DFT results

alpha-lanthanum metaborate, ISPIN = 1; r²SCAN; formation energy: -2.98 eV/atom
Ag16F48MnZn15 (space group I4/mmm); r²SCAN (remark: the magnetic order is undecided); magnetic moment: 0.06 μB/atom
FeW (20-21) surface (space group P63/mmc); r²SCAN; surface energy: 2.96 J/m2
Ni2O5Sc2 (space group P-1); r²SCAN+U; largest atomic moment: 1.67 μB; magnetisation: 0.00 T; lead of parallel spins over the best other order: -76 meV per magnetic atom
AlO4Ru (space group I41md); r²SCAN+U; shear modulus: 118 GPa; Young's modulus: 303 GPa
AlFeN2SrTi (101) surface (space group P21/m); GGA-PBEsol; work function: 2.11 eV
O5Pd2S (space group Cmce); r²SCAN+rVV10; magnetic moment: 0.00 μB/atom
IrO6Y3 (space group R-3); r²SCAN; density: 6.83 g/cm³; energy above competing phases: 78 meV/atom; cohesive energy: 6.70 eV/atom
NaSbF6 (sodium hexafluoroantimonate) (space group Ia-3); r²SCAN; volume: 13.6 Å³/atom [expt.: NaSbF6 (Fm-3m): volume = 17.13 Å³/atom (diffraction)]
Fe6MoTi2 (space group I41/amd), double counting: fixed, bands: pbesol, kelvin: 600; PBEsol+DMFT at 600 K with a fixed double counting; magnetic ions' share of the states at the poorer edge of the gap by DMFT, taken as 0 if there is no gap or a wide band sets it: 0.00 %
Al6CuFe2Pd3 (11-20) surface (space group P-3m1); r²SCAN; surface energy: 1.50 J/m2
AgBiCu (space group P1); r²SCAN+rVV10; formation energy: 0.04 eV/atom
Ba2IrNiO6 (10-14) surface (space group R-3m); r²SCAN; surface energy: 0.91 J/m2
YAu2O4 (space group C2/c); r²SCAN; magnetic moment: 0.00 μB/atom
MnO5PbZr (space group P4/nmm); r²SCAN+U+rVV10; volume: 14.7 Å³/atom
K3Sb2Sm (space group I-42d); HSEsol (remark: 4f moments left out); magnetic moment: 0.00 μB/atom
Co3FeRh4Si4 (space group Pm); r²SCAN; formation energy: -0.53 eV/atom
BaSe5Ti2 (space group P-3m1); r²SCAN+rVV10; magnetic moment: 0.00 μB/atom
Al2CO (aluminum monoxycarbide) (space group I-42d); r²SCAN; bulk modulus: 167 GPa
Cu3Au-type Ni3Sn, temperature: 300; r²SCAN; share of the heat-carrying phonons' scattering that is by four-phonon collisions at 300 K by the Boltzmann equation in r2SCAN: 11.0 %; free path beyond which half of the heat is carried at 300 K by the Boltzmann equation in r2SCAN: 12.6 nm
CsAgMoS4 (space group P4/n); r²SCAN+rVV10; shear modulus: 10 GPa; Young's modulus: 27 GPa
La2MgNiO5 (space group I4/mmm); r²SCAN+U; density: 6.31 g/cm³; energy above competing phases: 70 meV/atom
Hf2Si (space group Pnma), (201) surface; r²SCAN; surface energy: 1.96 J/m2
Mn3V (space group Immm); OFR2; density: 8.06 g/cm³; states at Fermi level: 1.05 per eV per atom
GeMnTe3 (space group C2/m); r²SCAN; shear modulus: 9 GPa; Young's modulus: 25 GPa
Ag2Hf13Pd5 (space group P4/mmm); r²SCAN (remark: the magnetic order is undecided); largest atomic moment: 0.42 μB; magnetisation: 0.03 T; size of the spin polarisation at Fermi level: 8 %; lead of parallel spins over the best other order: 0.0 meV per magnetic atom
Cu4Li22O13 (space group I4/m); HSE; calculated band gap: 3.90 eV
AlBiO3 (space group Pna21), ISPIN = 1; r²SCAN; volume: 15.0 Å³/atom
Cr2Se3 (space group Pbcn); r²SCAN+rVV10; largest atomic moment: 2.94 μB; magnetisation: 0.73 T; lead of parallel spins over the best other order: 22.5 meV per magnetic atom [expt.: Cr2Se3 (R-3): ordered moment = 2.6 μB (for Cr, 6.5 K, quoted from the magnetic structure study of Adachi et al.)]
C5MoZr4 (space group R-3m); r²SCAN; formation energy: -0.78 eV/atom
CBi2 (space group P4/mmm); r²SCAN+rVV10; formation energy: 0.34 eV/atom
CrNa2Te2 (space group Pnnm); r²SCAN; formation energy: -0.77 eV/atom